First-principles data

trigonal AlH6LiRb2 in P-3m1, No. 164 by PBEsol → volume 14.1 Å³/atom
orthorhombic MgO4Zn3 in Cmmm, No. 65, uniaxial [100] strain of -2.4%, laterally clamped by HSE06 → calculated smallest direct gap 3.318 eV; vs experimental value: MgO4Zn3 (alloy, P63mc): band gap 3.83 eV (film, optical absorption)
tetragonal AgIn4Ni in P4/mmm, No. 123, under 6 GPa pressure by r2SCAN → volume 20.2 Å³/atom
monoclinic LiMg3O4Tl in Cm, No. 8 by BEEF-vdW → volume 13.2 Å³/atom